At the PET-OMat-S+D3(BJ) (machine-learned potential) level, AgCu7O4 in R-3m (-4.5% uniaxial strain along [1-100]) shows a mean atomic volume of 13.2 Å^3/atom. According to PBE, Sc3Y2AlN6 (scandium yttrium aluminum nitride) in #8 (remark: doubtful: it includes the strain energy of another functional's geometry) has an enthalpy of formation of -1.81 eV atom⁻¹. At the PBEsol level, SnCsI2Br perovskite in #123 (-0.75% uniaxial strain along [100]) (remark: without LO-TO splitting) shows a highest phonon wavenumber at q = 0 (without LO–TO splitting) of 60 1/cm. According to LAK, InGaAs2 (indium gallium arsenide) in #5 (C2 order) has a theoretical energy gap of 0.58 eV. Experimentally, Ga0.5In0.5As (alloy, F-43m) has a band gap of 0.75 eV. According to PBE, TmCo9Si4 (thulium cobalt silicide) in #140 has an enthalpy of formation of -0.48 eV atom⁻¹. At the non-SCC DFTB (tight binding) level, alpha-quartz SiO2 (+2.4% biaxial strain in the (0001) plane) shows a mean atomic volume of 12.9 Å^3/atom. When unstrained SiO2 (P3221) is measured, the volume is 12.58 Å³/atom (298 K, diffraction). According to MACE-MPA-0 (machine-learned potential), AlN in P63/mmc (started as P63/mmc) has a mean atomic volume of 8.9 Å^3/atom. When AlN (P63mc) is measured, the volume is 10.43 Å³/atom (diffraction). At the r2SCAN level, intermetallic SrCa in #221 shows a mean atomic volume of 49.8 Å^3/atom. According to LDA, intermetallic Re3Pd5 in #25 has a mean atomic volume of 14.1 Å^3/atom. At the PBE level, PdNi in R-3m (+1.5% biaxial strain in the (0001) plane, other dimensions held) shows a DOS(E_F) of 1.658 states/eV per atom, an average Fermi velocity of 2.795 10⁵ m/s, a spin polarization near the Fermi level of -82.63 %, a max. atomic spin moment m_s of 0.871 μ_B, an energy difference ΔE with respect to the unstrained lattice of 7.272 meV per atom and an average in-plane stress (σ_xx + σ_yy)/2 (tensile > 0) of 5.565 GPa. According to PBE, AlIn2PAs2 in #8 has an effective mass of electrons of 0.04 m₀. According to PET-OMat-S (machine-learned potential), intermetallic AgCuPtSn in #216 has a G_Hill of 14.01 GPa, a Young's modulus E in the Hill approximation of 40.47 GPa, an elastic tensor component C11 of 121.4 GPa, an elastic tensor component C12 of 121.0 GPa, an elastic tensor component C44 of 45.78 GPa and a Poisson's ratio (Hill) of 0.444. At the r2SCAN level, HfWS2Se2 in #6 shows an average DOS within approximately ±0.4 eV of the Fermi level of 0.443 states/eV per atom. According to PBE, Sr2HfSnO6 (strontium hafnium tin oxide) in #225 has an enthalpy of formation of -2.75 eV atom⁻¹. According to SevenNet-0 (machine-learned potential), GeSi7 in #8 (started as P1) has a mean atomic volume of 20.8 Å^3/atom. At the AM05 level, KMgScN2 in P-4m2 (remark: without LO-TO splitting) shows a highest phonon wavenumber at q = 0 (without LO–TO splitting) of 507 1/cm.